DFT results

| Crystal | Space group | System | Functional | Result | experiment |
|---|---|---|---|---|---|
| hafnium zirconate | R-3m, no. 166 | - | DFT-PBEsol | effective mass of electrons 0.83 m_0 | - |
| C2 Mo3 P1 | R32, no. 155 | +1% biaxial strain parallel to (0001) | DFT-PBE | N(E) within ~0.2 eV of E_F 0.287 states/eV per atom; E(ε) − E(0) 3.257 meV atom⁻¹; mean biaxial stress (tension positive) 4.931 GPa | - |
| Cd1 Mg5 O6 | C2/m, no. 12 | +1.5% biaxial strain parallel to (001) | DFT-PBEsol | a-axis lattice constant 16.11 Å; b-axis lattice constant 3.083 Å; unit-cell edge length c 5.259 Å; density 4.460 g/cm³; mean nearest-neighbour (NN) spacing 2.128 Å; minimum first-shell distance around Cd 2.276 Å | - |
| Ni2 Pd1 | Immm, no. 71 | - | MACE-MPA-0 (machine-learned potential) | bulk elastic modulus 182 GPa | - |
| Cu5 Eu1 K1 Pd5 | Cmm2, no. 35 | - | DFT-r2SCAN | calculated E_gap 0.0 eV | - |
| Al1 As6 Ga5 | C222, no. 21 | - | DFT-PBE | ΔE_f -0.4 eV/atom | - |
| Er1 Ga3 | Pm-3m, no. 221 | under 10 GPa | DFT-PBE | N(E) within ~0.2 eV of E_F 2.242 states/eV per atom; mean magnitude of the group velocity on the Fermi surface 1.248 10⁵ m/s; spin polarization near the Fermi level -88.08 %; maximum atom-resolved spin moment 2.586 μ_B | - |
| Co4 Ge3 Ni4 Si5 | Pm, no. 6 | - | MACE-MPA-0 (machine-learned potential) | ΔE_f -0.4 eV/atom | - |
| Hf2 S8 Ti1 Zr1 | - | free-standing 2D crystal | LAK | effective mass of electrons 0.64 m_0 | - |
| bismuth triselenide | Pnma, no. 62 | - | PBE+D3(BJ) | a-axis lattice constant 11.66 Å; b-axis lattice constant 4.120 Å; unit-cell edge length c 11.43 Å; density 7.924 g/cm³; mean nearest-neighbour (NN) spacing 2.813 Å; minimum first-shell distance around Bi 2.763 Å | a = 11.83, b = 4.09, c = 11.62 Å (diffraction, on the paper's own axes); Bi2Se3 (R-3m): density 7.7 g/cm³ (293 K) |
| O4 Ta1 Ti1 | P-4m2, no. 115 | at the lattice parameters of YTaO4 | DFT-PBE | mean nearest-neighbour (NN) spacing 1.997 Å; Ti-site bond length averaged over the 4 nearest neighbours 2.017 Å | - |
| CdI2-type hafnium(IV) selenide | - | +1% biaxial strain parallel to (0001) | DFT-HSE06 | calculated E_gap 0.9 eV | unstrained HfSe2 (P-3m1): band gap 1.24 eV (300 K, transmittance and thermoreflectance) |